First-principles data

Sn4Ge3Si3 in No. 160 by rev-vdW-DF2 => density of states within about 0.4 eV of the Fermi energy 0.142 states/eV per atom
Ba2SH2 in P-3m1, at 1.5 GPa by r²SCAN => mean atomic volume 24.9 Å³ per atom
Zn3GaAl in No. 186 by PET-OMat-S (machine-learned potential) => mean atomic volume 16.2 Å³ per atom
chalcopyrite GaAlAs2 by GFN1-xTB (tight binding) => mean atomic volume 22.8 Å³ per atom
Zn3SnO in No. 221 by r²SCAN => min. optical phonon freq. at Γ (imag. as negative) -130.4 cm^-1
SnSb2Te4 in No. 166, +1.2% biaxial strain parallel to (0001) by HSE06 => calculated energy band gap 0.48 eV
Al5P4As in No. 160 by PET-OMat-S (machine-learned potential) => G_VRH 45.43 GPa, modulus of elasticity (Hill average) 114.4 GPa, elastic stiffness coefficient c11 147.7 GPa, elastic stiffness coefficient c12 49.31 GPa, elastic stiffness coefficient c13 39.82 GPa, elastic stiffness coefficient c33 157.8 GPa
Bi2O2Se in No. 139 by r²SCAN => mean atomic volume 18.6 Å³ per atom; vs lab value: volume 18.49 Å³/atom (diffraction)